Calculated properties

1. Ru2CoNi (#10): DFT-PBEsol volume 12.3 Å³/atom
2. LaB6 (Pm-3m): DFT (LDA) volume 9.9 Å³/atom; vs lab value: volume 10.26 Å³/atom (diffraction)
3. LaPt5 (#191): rSCAN volume 18.7 Å³/atom; vs lab value: volume 18.42 Å³/atom (diffraction)
4. β-copper(II) selenide, +1.6% biaxial strain parallel to (001): vdW-DF-C09 volume 19.9 Å³/atom; vs lab value: unstrained CuSe (P63/mmc): volume 19.31 Å³/atom (diffraction)
5. NiAs-type aluminum phosphide (#194), +1% biaxial strain parallel to (0001): GFN1-xTB (tight binding) volume 17.8 Å³/atom
6. TiRuIrAl (#99), +3.6% biaxial strain parallel to (110): DFT-r2SCAN volume 14.7 Å³/atom
7. tetragonal germanium dioxide, under an applied pressure of 9 GPa: PET-MAD-S 1.6 (machine-learned potential) volume 9.0 Å³/atom; vs lab value: GeO2 (P42/mnm) at ambient pressure: volume 9.26 Å³/atom (diffraction)
8. TaNbN (#156): PET-OMAD-S (machine-learned potential) volume 13.2 Å³/atom
9. diamond (carbon): GFN1-xTB (tight binding) volume 5.6 Å³/atom; vs lab value: volume 5.67 Å³/atom (diffraction)
10. In2S3 (indium sulfide) (#166), +0.75% biaxial strain parallel to (0001): PBE+D3(BJ) volume 22.3 Å³/atom; vs lab value: unstrained In2S3 (R-3c): volume 21.83 Å³/atom (diffraction)
11. NbTi3Si4 (Pmmm), -2.4% biaxial strain in the (001) plane: DFT-PBEsol volume 14.1 Å³/atom
12. ordered Sn0.125Si0.375Ge0.5 (#38): GFN1-xTB (tight binding) volume 24.1 Å³/atom
13. SiSn (P63mc), -0.5% biaxial strain in the (0001) plane: DFT (LDA) volume 26.0 Å³/atom
14. Ba2SrTi3O9 (#35): MACE-MPA-0 (machine-learned potential) volume 13.0 Å³/atom
15. ordered PtGe0.25Si0.75 (#26), uniaxial strain ∥ [010]: +2%: DFT-r2SCAN volume 15.5 Å³/atom
16. Zr2Al3C4 (#194): PET-OMAD-S (machine-learned potential) volume 11.9 Å³/atom
17. α-tin monoxide (#129), -2.4% biaxial strain parallel to (001): PBE+D3(BJ) volume 16.9 Å³/atom; vs lab value: unstrained SnO (P4/nmm): volume 17.46 Å³/atom (diffraction)
18. Sn5SSe2Te2 (#44): DFT (LDA) volume 27.2 Å³/atom
19. IrWO5 (#38), +1.6% biaxial strain parallel to (001): DFT-r2SCAN volume 13.5 Å³/atom
20. WS2 (P63/mmc), +1.5% uniaxial strain along [1-100]: PBE+D3(BJ) volume 17.6 Å³/atom; vs lab value: unstrained WS2 (P63/mmc): volume 17.68 Å³/atom (diffraction)
21. HgZnS2 (P63mc), P3m1 order with 50% unlike pairs: PET-OMat-S (machine-learned potential) volume 23.4 Å³/atom
22. beta-brass (CuZn): DFT-PBE volume 13.1 Å³/atom; vs lab value: volume 12.77 Å³/atom (diffraction)
23. LiAgF2 (#141): PET-MAD-S 1.6 (machine-learned potential) volume 12.1 Å³/atom
24. Cu2CdSiSe4 (I-4), +1% uniaxial strain along [001]: PET-MAD-S 1.6 (machine-learned potential) volume 22.6 Å³/atom